DFT results

| crystal | space group | system | functional | result | experimental value |
|---|---|---|---|---|---|
| LiMoO6As | Pna2_1, no. 33 | - | r2SCAN | theoretical E_P at the smallest direct gap 0.04 eV | - |
| AgNbO3 | Pmc21 | - | at 0 K, r2SCAN | max. clamped EO coefficient r_ij 70.80 pm/V; maximum clamped electro-optic figure of merit n³r 1054.9 pm/V; maximum clamped n³r/ε (ε along the applied field) 11.78 pm/V | - |
| TaSmBa2O6 | I4/m, no. 87 | - | r2SCAN | optical permittivity ε_opt 4.31; wavenumber of the lowest optical phonon at the Γ point -16 cm⁻¹; wavenumber of the highest vibrational mode at the Brillouin zone center with TO–LO splitting 808 cm⁻¹ | - |
| CsClO2 | Cmcm, no. 63 | - | HSE06, on the structure from r2SCAN | HSE06 electronic dielectric constant 2.43 | - |
| ZnCs2Br4 | Pnma, no. 62 | - | r2SCAN+rVV10 | static relative permittivity 7.2 | - |
| Ta2N3 | R-3c, no. 167 | - | r2SCAN | theoretical density 11.67 g/cm^3; E_coh per atom 7.24 eV per atom; total density of states (TDOS) at E_F 0.389 per eV per atom | - |
| MnHfB4 | Cmmm, no. 65 | - | PBE | formation energy -0.68 eV per atom | - |
| Sn2Cs | P-3m1, no. 164 | - | PBEsol | bulk resistivity at room temperature 96.9 μΩ cm | - |
| ReWTe2 | Pm, no. 6 | - | r2SCAN+rVV10 | theoretical density 9.62 g/cm^3; E_coh per atom 5.41 eV per atom; total density of states (TDOS) at E_F 0.20 per eV per atom | - |
| ilmenite AgSbO3 | R-3 | temperature: 300 | PET-MAD, anharmonic (SCPH), static frequency at 300 K, on a structure that the potential relaxed and DFT didn't | lowest static optical phonon frequency at Γ (SCPH, ML potential, 300 K) 66 cm⁻¹ | - |
| Cu2ThP2 | P-3m1, no. 164 | temperature: 300 | r2SCAN | highest principal lattice thermal conductivity (LTC) at 300 K from an r2SCAN phonon BTE calculation 10.83 W/(m·K); r2SCAN phonon thermal conductivity κ_ph in the direction of poorest heat conduction at 300 K 5.43 W/(m·K); κ_L,max/κ_L,min (r2SCAN, 300 K) 2.0; average LTC at 300 K excluding isotope scattering, from r2SCAN Boltzmann transport calculations 9.16 W/(m·K); r2SCAN average phonon linewidth-to-frequency ratio at 300 K 0.9 %; four-phonon scattering rate of heat-carrying phonons normalized to their total rate at 300 K (Boltzmann equation, r2SCAN functional) 34 % | - |
| SnBaLi2Se4 | I-42m, no. 121 | - | HSE06 | theoretical direct gap E_g^dir 2.61 eV; theoretical band gap including spin-orbit coupling 2.60 eV | band gap 2.18 eV (powder), band gap 2.18 eV (tetragonal) |